DFT results

formula & space group & case & method & calculated band gap [eV] & lab value \\
\hline
orthorhombic Ba2AuSe (100) & Pmmn, No. 59 & thickness t = 9.1 Å & HSEsol & 0.00 & - \\
tetragonal Mg2LaSnGe (100) & I4mm, No. 107 & thickness t = 8.8 Å & HSE06 & 0.00 & - \\
tetragonal TaVMo & P4/nmm, No. 129 & - & r²SCAN+SOC & 0.00 & - \\
orthorhombic BaSrZrS2Te2 & Cmcm, No. 63 & - & SCAN0 & 1.46 & - \\
GaAl2PSb2 & Imm2 & (100) surface, 8.4 Å film & r2SCAN & 1.26 & - \\
CaZnTeO5 & C2/c & (110) surface, 10.1 Å film & HSE06 & 3.93 & - \\
monoclinic CoCrS2Br2 & P21/m, No. 11 & - & vdW-DF & 0.00 & - \\
rhombohedral RhSb3Se8 & R-3m, No. 166 & - & rev-vdW-DF2 & 0.00 & - \\
RhPt2 & - & (001) film, about 12 Å thick & LDA & 0.00 & - \\
orthorhombic Ni2CuAl & Pmmm, No. 47 & - & HSE12s & 0.00 & - \\
orthorhombic In5N2PAs2 & Imm2, No. 44 & - & r2SCAN & 0.00 & - \\
orthorhombic GdRhSi (110) & Pnma, No. 62 & thickness t = 3.7 Å & HSE06 & 0.00 & - \\
Mg3Y3CuSi2 & P-62m & (10-10) surface, 18.5 Å film & HSE06 & 0.00 & - \\
In2Se & C2/m & (100) surface, 9.1 Å film & PBEsol & 0.00 & - \\
In2AlAs2Sb & Cm & (010) surface, 6.5 Å film & TASK & 1.03 & - \\
HfVGe & Fmmm & - & optB88-vdW & 0.00 & - \\
scheelite ScVO4 (001) & - & thickness t = 5.3 Å & HISS & 5.47 & bulk ScVO4 (I41/amd): optical gap 3.49 eV (77 K, lowest band of the luminescence excitation spectrum) \\
orthorhombic Zr6C2O & Pnnm, No. 58 & - & HSE06 & 0.00 & - \\
rhombohedral ordered Ba1.5Sr1.5GeO & R-3m, No. 166 & - & WC & 0.00 & - \\
TiMoGe4 & F222 & - & HSE06 & 0.00 & - \\
orthorhombic BeZnSe2 (010) & Pmn21, No. 31 & thickness t = 7.6 Å & PBEsol & 2.55 & - \\
rhombohedral V2Ru3Ge2 & R3m, No. 160 & - & PBEsol & 0.00 & - \\
rhombohedral In5Sn (10-10) & R32, No. 155 & thickness t = 9.9 Å & r2SCAN & 0.00 & - \\
trigonal Co2NiAl3 (11-20) & P3m1, No. 156 & thickness t = 5.4 Å & HSE06 & 0.00 & - \\